Simulation summary

- trigonal calcium nitride hydride [P$\bar{3}$m1]: SCAN+rVV10 theoretical minimum direct band gap 2.019 eV
- hexagonal ZnTiGe [P$\bar{6}$m2]: SevenNet-l3i5 (machine-learned potential) incompressibility 116 GPa
- V4GaPb [P4/mmm]: DFT-PBEsol (remark: without LO-TO splitting) highest-frequency Γ mode without LO–TO splitting 340 cm⁻¹
- wurtzite zinc sulfide, +2.25% [1$\bar{1}$00]/[0001] shear strain: DFT-PBEsol lowest zone-center optical phonon frequency (negative if imaginary) 68.75 cm⁻¹
- triclinic GeC$_{2}$N$_{2}$S$_{2}$ [P$\bar{1}$]: DFT (LDA) electron effective mass 0.91 m0
- hexagonal lithium peroxide, (10$\bar{1}$0) in-plane biaxial strain of +0.8%: DD-PBE0 theoretical E$_{g}$ 5.79 eV; vs experiment: unstrained LiO (P63/mmc): optical gap 3.0 eV (powder, 295 K, UV/Vis diffuse reflectance)
- triclinic TeS [P1], (001) in-plane biaxial strain of -1%: DFT (r2SCAN) (remark: doubtful: it relaxed to a cell whose proportions differ from the given one's by over 8%) V/N 30.4 Å³/atom
- Sr2LaCu [P4mm]: PET-OMat-S (machine-learned potential) Voigt–Reuss–Hill shear modulus 11.26 GPa, VRH Young's modulus 28.63 GPa, C11 44.04 GPa, C12 8.47 GPa, C13 12.34 GPa, C33 34.30 GPa
- orthorhombic PdV [Pmma], uniaxially strained by +1.5% along [100]: hybrid DFT (HSE06) density of states within about 0.2 eV of the Fermi energy 0.928 states/eV per atom, average Fermi velocity 3.710 10⁵ m/s, elastic strain energy 2.225 meV/atom, σ$_{uniaxial}$ (tensile > 0) 2.940 GPa
- Ga2CrN3 [C2/m]: hybrid DFT (HSE06) theoretical E$_{g}$ 2.36 eV
- Ag3Al2GaS6 [P31m]: r2SCAN+D3(BJ) (remark: doubtful: it includes the strain energy of another functional's geometry) formation energy referenced to the P3m1 phases of AgAlS$_{2}$ and AgGaS$_{2}$ 1.751 meV/atom
- tetragonal LaNiGe$_{2}$Sn [I4mm]: PBEsol+DMFT largest screened d-shell local moment in the paramagnetic phase 0.022 μ_B, largest instantaneous d-electron local moment 0.972 μ_B, quasiparticle mass enhancement 1.051
- triclinic RuLaBa$_{2}$O$_{6}$ [P$\bar{1}$], (100) in-plane biaxial strain of -0.5%: DFT-PBEsol (remark: not the ground state) magnetic moment per atom 0.30 μB/atom
- monoclinic Si$_{2}$SeS$_{2}$ [Cc], at the lattice parameters of Ge$_{2}$SeS$_{2}$: HSE06+BSE E$_{B}$ of the lowest-lying direct exciton 0.537 eV, photon energy of the first optically allowed exciton resonance 2.382 eV
- orthorhombic Ga$_{2}$Co$_{3}$Ge [Cmmm]: DFT-PBEsol V/N 11.6 Å³/atom
- tetragonal Al$_{2}$InP$_{2}$As [I$\bar{4}$m2], (110) in-plane biaxial strain of -4.5%: DFT-PBEsol theoretical minimum direct band gap 1.304 eV
- cubic NiScAs [F$\bar{4}$3m], (001) in-plane biaxial strain of -1%: DFT (r2SCAN) V/N 16.0 Å³/atom
- cubic Fe$_{4}$RuTa [F$\bar{4}$3m]: AM05 magnetic moment per atom 0.98 μB/atom
- triclinic PbZrCdO$_{5}$ [P$\bar{1}$]: DFT-PBEsol E$_{f}$ -1.84 eV per atom
- trigonal dititanium nitride [P$\bar{3}$m1]: PET-OMat-S (machine-learned potential) V/N 12.5 Å³/atom; vs experiment: Ti2N (I41/amd): volume 12.58 Å³/atom (diffraction)
- Ruddlesden-Popper Pb$_{3}$Ba$_{4}$O$_{10}$: DFT (LDA) (remark: doubtful: it includes the strain energy of another functional's geometry) E$_{f}$ -2.19 eV per atom
- InGaAl3P5 [Imm2]: DFT-PBEsol isotropic aggregate V$_{P}$ 6.538 km/s, aggregate shear-wave velocity V$_{S}$ 3.638 km/s, θ$_{D}$^el 435.2 K
- Ca2Au3Si [R-3m]: MS2 V/N 19.8 Å³/atom
- monoclinic ordered Si$_{0.5}$Ge$_{0.5}$O$_{2}$ [Cc]: r2SCAN+rVV10 (remark: doubtful: it includes the strain energy of another functional's geometry) formation energy referenced to the Ama2 phases of GeO$_{2}$ and SiO$_{2}$ 11.62 meV/atom